Computed values

Q: What does GGA-PBE give for Li2BiNbO6 [#146] (remark: doubtful)?
A: The directionally averaged hole effective mass (harmonic mean) is 2.438 m0.

Task: estimate the GGA-PBE result for TaSbS5 [#107].
Answer: mean atomic volume 37.5 Å³/atom

Task: estimate the GGA-PBEsol result for NiAgCu2 [#11] (biaxial ε_∥ = -3%, (010) plane).
Answer: unit-cell parameter a 4.410 Å, unit-cell parameter b 2.735 Å, c 8.241 Å, ρ_calc 9.979 g cm⁻³, average nearest-neighbour interatomic distance 2.458 Å and shortest bond length from Ag to its first coordination sphere 2.589 Å

Task: estimate the GFN1-xTB (tight binding) result for Ti3SeS2 [Cm] (-0.8% uniaxial strain along [100]).
Answer: density of states N(E) averaged over approximately E_F ± 0.2 eV 1.980 states/eV per atom

Task: estimate the PBE0 result for β-Zn2V2O7 [C2/m].
Answer: calculated minimum vertical band gap 4.460 eV

Task: estimate the r²SCAN result for GaScBN3 [#156].
Answer: directionally averaged hole effective mass (harmonic mean) 0.698 m0

Task: estimate the EAM (force field) result for D019 trititanium aluminide (biaxial ε_∥ = -1.5%, (0001) plane).
Answer: softest optical mode frequency at q = 0 (negative if unstable) 133.2 cm⁻¹

Task: estimate the GGA-PBE result for Cu2AlSb [Pmn21].
Answer: heat of formation -0.02 eV/atom

Q: What does GGA-PBE give for CuCo2O4 (copper cobaltite) [#227] (remark: doubtful)?
A: The density of states N(E) averaged over approximately E_F ± 0.4 eV is 0.620 states/eV per atom and the spin polarization ratio near the Fermi energy is -44.37 %.

Task: estimate the MACE-MPA-0 (machine-learned potential) result for ZrMoN2 [#187] (+1.5% biaxial (0001) strain at constant perpendicular cell length).
Answer: E(ε) − E(0) 10.06 meV atom⁻¹ and average in-plane stress (tensile positive) 9.123 GPa

Task: estimate the GGA-PBEsol result for BiSc6InN8 [C2/m].
Answer: ρ_calc 6.092 g cm⁻³, average nearest-neighbour interatomic distance 2.220 Å, unit-cell parameter a 10.27 Å, unit-cell parameter b 4.573 Å, c 9.149 Å and interaxial angle β in the conventional cell 116.4 deg

Q: What does GGA-PBEsol give for InGa2N3 [#119] (+1% uniaxial deformation along [001])?
A: The directionally averaged hole effective mass (harmonic mean) is 0.202 m0, the E(ε) − E(0) is 0.517 meV atom⁻¹ and the σ (uniaxial, tension positive) is 1.395 GPa.

Q: What does GGA-PBEsol give for Cu2SnS3 (dicopper tin trisulfide) [#8] (ordered Cm structure)?
A: The density of states N(E) averaged over approximately E_F ± 0.4 eV is 0.353 states/eV per atom.

Q: What does PBE+D2 give for ScGe2SbS5 [P3m1]?
A: The calculated minimum vertical band gap is 0.835 eV.

Q: What does GGA-PBE give for TiNbN2 [#166]?
A: The ρ_calc is 6.875 g cm⁻³, the average nearest-neighbour interatomic distance is 2.148 Å, the unit-cell parameter a is 3.053 Å, the c is 15.15 Å and the average nearest-neighbor distance at the 6-coordinate Ti site is 2.127 Å.

Task: estimate the GGA-PBEsol result for LiGe2N3 [Cmc21] (on the lattice of LiSi2N3).
Answer: calculated E_g 3.48 eV
When unstrained LiGe2N3 (Cmc21) is measured, the band gap is 3.9 eV (powder, diffuse reflectance).